1. Al2As4Ca3 (space group C2/c, #15): PET-MAD-S 1.6 (machine-learned potential) (remark: without LO-TO splitting) highest optical phonon frequency at Γ 369 cm-1
2. Al4Pt2Ru (space group R-3m, #166), uniaxially strained by +1% along [0001]: HSE12s+SOC calculated bandgap 0.0 eV
3. Cu4LaSi4Sr (space group Cmmm, #65): PET-OMAD-S (machine-learned potential) vt (polycrystal) 3.258 km s⁻¹, elastic Debye temperature θD 420.9 K
4. AgMg4Rh (space group P4/mmm, #123): MACE-MPA-0 (machine-learned potential) lowest ω_opt(Γ) (< 0 if imaginary) 73.73 cm-1
5. ZrAuAl (space group F-43m): PET-OMat-S (machine-learned potential) ΔHf -0.6 eV atom⁻¹
6. ordered SrGaAlTe0.5S3.5 (space group Cm, #8): DFT (PBEsol) modulus of rigidity (Hill average) 20.59 GPa, Hill Young's modulus EH 51.86 GPa, highest Gamma-point phonon wavenumber of the calculated cell 457.4 cm-1, SrGaAlTe4–SrGaAlS4 mixing energy (P4/nbm endmembers as reference) 20.17 meV per atom, ν_VRH 0.259, speed of sound (longitudinal, polycrystalline) 4.211 km s⁻¹
7. Sb2Sn3 (space group P-3m1, #164): HSE06 hybrid DFT average DOS within approximately ±0.2 eV of the Fermi level 0.441 states/eV per atom
8. AlAuLiSc (space group F-43m, #216): MGGAC harmonic average of the effective mass of holes over crystal directions 0.377 m_e
9. D023 InPd3, uniaxially strained by +2% along [001]: DFT (PBEsol) average DOS within approximately ±0.2 eV of the Fermi level 0.483 states/eV per atom, strain energy Es 1.420 meV per atom, σ_uniaxial (tensile > 0) 1.471 GPa
10. In3N7Sc4 (space group Immm, #71): HSE06 hybrid DFT calculated minimum direct energy gap 2.586 eV
11. VNb4 (space group R-3m): r2SCAN meta-GGA phonon-induced electrical resistivity parallel to the basal plane at room temperature 40.54 μΩ·cm, c-axis ρe-ph at room temperature 35.91 μΩ·cm, electron-phonon interaction constant lambda 1.758, electronic mean free path at room temperature 1.581 nm; vs experiment: V0.2Nb0.8 (alloy, Im-3m): electron–phonon coupling constant = 0.688 (by McMillan's formula, McMillan formula with mu*=0.13)
12. ordered Mg0.5Zn0.5PbAs2 (space group I-4, #82): DFT (PBEsol) volume 28 Å^3/atom